DFT results

crystal & symmetry & case & method & result & expt. \\
\hline
Co4NiAl5 & P4/m, #83 & (001) in-plane biaxial strain of -1.2% & PW91 & density of states within about 0.2 eV of the Fermi level 0.541 states/eV per atom; spin polarisation near the Fermi level 30.74 %; largest spin moment on one atom 0.267 μB & - \\
ZrVS4 & - & sheet & DFT (r2SCAN) & density of states within about 0.2 eV of the Fermi level 0.312 states/eV per atom; spin polarisation near the Fermi level 96.65 %; largest spin moment on one atom 1.123 μB & - \\
Fe2Pt3Pd3 & P4mm, #99 & - & DFT-PBE & density of states within about 0.2 eV of the Fermi level 0.969 states/eV per atom; spin polarisation near the Fermi level -40.09 %; largest spin moment on one atom 3.301 μB & - \\
NbWO5 & I4mm, #107 & at a pressure of 2 GPa & DFT (r2SCAN) & density of states within about 0.2 eV of the Fermi level 0.268 states/eV per atom & - \\
TaAsF & P3m1 & on the lattice of TaPF & PBE+D3(BJ) & density of states within about 0.2 eV of the Fermi level 0.733 states/eV per atom; mean Fermi velocity 3.349 10⁵ m/s & - \\
Ta4Ge3C & Pm, #6 & - & DFT-PBE & density of states within about 0.2 eV of the Fermi level 0.510 states/eV per atom & - \\
Heusler LiNi2Sn & - & - & DFT (LDA) & density of states within about 0.2 eV of the Fermi level 0.598 states/eV per atom; mean Fermi velocity 5.449 10⁵ m/s & - \\
SrTi2ZrO6 & P4/mmm, #123 & - & TPSS & density of states within about 0.2 eV of the Fermi level 0.479 states/eV per atom & - \\
SrCaHfIrO6 & I-4 & - & DFT-PBE & density of states within about 0.2 eV of the Fermi level 0.465 states/eV per atom; spin polarisation near the Fermi level -41.49 %; largest spin moment on one atom 0.421 μB & - \\
RuCuAl4 & Cmmm, #65 & (100) in-plane biaxial strain of -1.5% & DFT (r2SCAN) & density of states within about 0.2 eV of the Fermi level 0.290 states/eV per atom; energy relative to the unstrained cell 5.308 meV/atom; mean in-plane stress, positive in tension -4.251 GPa & - \\
AuAg3 & Cmmm, #65 & -1.5% uniaxial strain parallel to [001] & rSCAN & density of states within about 0.2 eV of the Fermi level 0.249 states/eV per atom & - \\
Ba2Sb & I4/mmm, #139 & - & LDA (VWN) & density of states within about 0.2 eV of the Fermi level 0.717 states/eV per atom & - \\
TaNbCN & P3m1, #156 & +2.4% uniaxial strain parallel to [0001] & RPBE & density of states within about 0.2 eV of the Fermi level 0.541 states/eV per atom; mean Fermi velocity 3.633 10⁵ m/s & - \\
NiFe & R-3m, #166 & - & DFT (LDA) & density of states within about 0.2 eV of the Fermi level 1.031 states/eV per atom; spin polarisation near the Fermi level -41.35 %; largest spin moment on one atom 2.373 μB & Fe0.5Ni0.5 (alloy, Fm-3m): ordered moment 2.6 μB (for Fe, neutron diffraction and magnetometry) \\
InNbO2S2 & Cmmm & - & LAK & density of states within about 0.2 eV of the Fermi level 0.189 states/eV per atom & - \\
Ag3Cu3Sn2 & Pmm2, #25 & [010]–[001] shear strain: +3% & revPBE & density of states within about 0.2 eV of the Fermi level 0.281 states/eV per atom & - \\
VMoS4 & - & sheet, fixed WMoS4 cell & DFT-PBE & density of states within about 0.2 eV of the Fermi level 0.372 states/eV per atom; spin polarisation near the Fermi level 18.03 %; largest spin moment on one atom 0.584 μB & - \\
CaTiNP & R3m & - & DFT-PBE & density of states within about 0.2 eV of the Fermi level 0.247 states/eV per atom; mean Fermi velocity 5.033 10⁵ m/s & - \\
Nb2Mo4IrPt & Pm, #6 & +1.6% uniaxial strain parallel to [010] & DFT (r2SCAN) & density of states within about 0.2 eV of the Fermi level 1.031 states/eV per atom; energy relative to the unstrained cell 5.045 meV/atom; uniaxial stress, positive in tension 6.360 GPa & - \\
GaH2F & P4/mmm & - & SCAN & density of states within about 0.2 eV of the Fermi level 0.051 states/eV per atom & - \\
L10 CoPt & P4/mmm & - & DFT-PBE & density of states within about 0.2 eV of the Fermi level 1.129 states/eV per atom; mean Fermi velocity 3.782 10⁵ m/s; spin polarisation near the Fermi level -64.63 %; largest spin moment on one atom 1.886 μB; Drude plasma energy (mean over directions) 6.835 eV; Drude plasma energy (in the basal plane) 7.062 eV & ordered moment 1.7 μB (for Co, on a powder) \\
tetratantalum hafnium pentacarbide & C2/m, #12 & - & DFT-PBEsol & density of states within about 0.2 eV of the Fermi level 0.275 states/eV per atom & - \\
Ni2AuSn & P4/mmm & +3.6% biaxial strain in the (001) plane, other dimensions held & DFT (r2SCAN) & density of states within about 0.2 eV of the Fermi level 0.572 states/eV per atom; mean Fermi velocity 3.935 10⁵ m/s; energy relative to the unstrained cell 36.44 meV/atom; mean in-plane stress, positive in tension 10.09 GPa & - \\
manganese mononitride & P63mc, #186 & - & AM05 & density of states within about 0.2 eV of the Fermi level 0.807 states/eV per atom; mean Fermi velocity 2.752 10⁵ m/s; spin polarisation near the Fermi level -41.07 %; largest spin moment on one atom 1.179 μB & MnN (theta-MnN, tetragonally distorted NaCl type, I4/mmm): ordered moment 3.3 μB (for Mn, 300 K, neutron powder diffraction) \\
B20 nickel monosilicide & - & - & DFT (r2SCAN) & density of states within about 0.2 eV of the Fermi level 0.310 states/eV per atom & - \\
NbW2TaSi5 & Cm, #8 & - & SCAN & density of states within about 0.2 eV of the Fermi level 0.343 states/eV per atom & - \\
PdNi3Ge2Si2 & Pm, #6 & at a pressure of 3 GPa & DFT (LDA) & density of states within about 0.2 eV of the Fermi level 0.295 states/eV per atom & - \\
TaVS2Se2 & P3m1, #156 & - & DFT (LDA) & density of states within about 0.2 eV of the Fermi level 0.747 states/eV per atom; spin polarisation near the Fermi level -17.41 %; largest spin moment on one atom 0.656 μB & - \\
La2TiCoO6 & Fm-3m, #225 & at a pressure of 16 GPa & TPSS & density of states within about 0.2 eV of the Fermi level 0.216 states/eV per atom; spin polarisation near the Fermi level 96.72 %; largest spin moment on one atom 0.880 μB & La2TiCoO6 (P21/c) at ambient pressure: ordered moment 2.88 μB (for Co, 1.5 K, neutron powder diffraction) \\
MgPbSn & Fmmm, #69 & - & DFT-PBEsol & density of states within about 0.2 eV of the Fermi level 0.472 states/eV per atom & - \\
ScInO3 & Pm-3m & - & DFT-PBEsol & density of states within about 0.2 eV of the Fermi level 0.518 states/eV per atom; shear modulus (Hill average) 40.43 GPa; Young's modulus (Hill average) 110.6 GPa; elastic constant C11 260.6 GPa; elastic constant C12 78.03 GPa; elastic constant C44 21.75 GPa & - \\
CoNiSi4 & P4/mmm, #123 & ε_biax = -3.6% in the (001) plane, all other strains zero & revPBE & density of states within about 0.2 eV of the Fermi level 0.171 states/eV per atom; energy relative to the unstrained cell 41.94 meV/atom; mean in-plane stress, positive in tension -15.56 GPa & - \\